half-Heusler TaFeSb (space group F-43m), (110) surface, 18.9 Å film by DFT (r2SCAN) (remark: doubtful) → mean distance to the nearest neighbour 2.514 Å, distance between the film's outermost nuclei 17.11 Å, shortest distance between two atoms 2.394 Å
CuI (space group P3m1), sheet, 2 layers by r²SCAN+D3(BJ) → electron effective mass 0.33 m_e
PbSrBa₂O (space group #123), Zr_{Sr} center, biaxial ε∥ = +3.6% on (001), 25% Zr by PBE0 → computed gap between filled and empty levels 0.000 eV
ordered In₀.₅Ga₀.₅S (space group #164), freestanding sheet, number of layers: 3 by r²SCAN+rVV10 → hole mass (harmonic mean over directions) 6.068 m_e
Pb2TeS (space group P4/mmm) by DFT-PBEsol → lattice constant a 4.383 Å, lattice constant c 6.202 Å
ordered Mg₀.₂₅Cd₀.₇₅S₀.₅Te₀.₅ (space group #160) by DFT-PBEsol → bulk modulus 48 GPa
TaZrHf₂O₈ (space group #38), neutral Taᵢ center, 24-atom supercell by DFT-PBE (remark: doubtful) → density of states within about 0.4 eV of the Fermi level 0.273 states/eV per atom
Ni₄ErY₃Sb₄ (space group #215) by DFT-PBEsol → magnetic moment 0.23 μB/atom
MnP-type PtGe (space group Pnma) by DFT-PBEsol → density of states within about 0.2 eV of the Fermi level 0.242 states/eV per atom
Fe3NiB2 (space group Fmm2) by PET-OMat-S (machine-learned potential) → formation energy -0.27 eV/atom
FeB-type HfSi (space group Pnma), (100) surface, 10.3 Å film by DFT-PBEsol → density of states within about 0.2 eV of the Fermi level 0.546 states/eV per atom
VSiC₂(112̄0) surface (space group #160), 4.6-Å-thick slab by DFT-PBEsol → mean distance to the nearest neighbour 1.840 Å, distance between the film's outermost nuclei 3.181 Å, shortest distance between two atoms 1.804 Å
ordered KTa₀.₅Nb₀.₅O₃ (space group #123), Cl_{O} center (next to 2 Ta), sublattice concentration 1/18 by DFT-PBEsol (remark: doubtful) → net spin moment of the cell 0.115 μB, largest spin moment on one atom 0.031 μB
NbWGe2Si2 (space group Cm), (010) surface, 6.6 Å film by DFT-PBEsol → density of states within about 0.2 eV of the Fermi level 0.546 states/eV per atom
ZnSnSe₂ (space group #160), freestanding sheet, 1-layer-thick film by DFT (LDA) → hole mass (harmonic mean over directions) 0.218 m_e
Sb₂SSeTe(0 1 0) surface (space group #11), 8.1-Å-thick slab by rVV10 (remark: doubtful: it includes the strain energy of another functional's geometry) → surface energy 0.38 J/m2
4H-CdI2 (space group P63mc), sheet, 1 layer by DFT (LDA) → cleavage energy 0.13 J/m2
PdRh, film, in (110) orientation,, film thickness ~8 Å, {100}-oriented with respect to the parent cubic axes, Fe in place of the outermost Pd by DFT-PBEsol → magnetic moment 1.09 μB/atom
rock-salt ScP, Zr_{Sc} center, with 12.5% zirconium by DFT-PBEsol → density of states within about 0.4 eV of the Fermi level 0.180 states/eV per atom
PbSi₃C₃Sn, freestanding sheet by DFT-PBEsol → lattice constant a 3.124 Å, height between the outermost atoms 10.62 Å
wolframite-type TaScO₄(0 0 1) surface (space group #13), 10.2-Å-thick slab by DFT-PBE → computed smallest direct gap 3.297 eV
TaAgCs₂S₄ (space group #70) by DFT-PBE (remark: doubtful: it includes the strain energy of another functional's geometry) → formation energy -1.10 eV/atom
Ba2SnTiO6 (space group Fm-3m), Ta substituting for Sn, 1 in 4 by DFT-PBEsol (remark: doubtful) → net spin moment of the cell 0.214 μB, largest spin moment on one atom 0.052 μB
Mg₃Sb₂ (space group #164) by DFT (r2SCAN) → lattice constant a 4.570 Å, lattice constant c 7.236 Å [lab value: a = 4.564, c = 7.231 Å (polycrystal, powder X-ray diffraction)]
WZ InP(112̄0) surface, 6.3-Å-thick slab by vdW-DF-cx → ionization potential 5.47 eV [lab value: InP (F-43m): ionisation energy = 5.7 eV (photoemission threshold)]
wurtzite BN(112̄0) surface, 7.7-Å-thick slab by DFT (r2SCAN) → electron affinity 2.33 eV [lab value: BN (cubic, F-43m): electron affinity = -0.3 eV]
ZrHf₂C₃ (space group #164) by SevenNet-0 (machine-learned potential) → formation energy -0.96 eV/atom
chalcopyrite CuAlS2 (space group I-42d), (110) surface, 3.7 Å film by DFT-PBEsol → ionization potential 5.93 eV
ordered HfGe₀.₅Si₀.₅O₄ (space group #12) by DFT-PBE → computed band gap 1.52 eV
geikielite (TiMgO₃) (space group #148) by SevenNet-l3i5 (machine-learned potential) → volume 10.5 Å³/atom [lab value: volume = 10.25 Å³/atom (diffraction)]
BaN₂(0 1 0) surface (space group #15), 4.4-Å-thick slab by optB88-vdW → density of states within about 0.2 eV of the Fermi level 0.636 states/eV per atom
Sn₄Pd(0 0 1) surface (space group #68), 13.1-Å-thick slab by DFT-PBE → surface energy 0.62 J/m2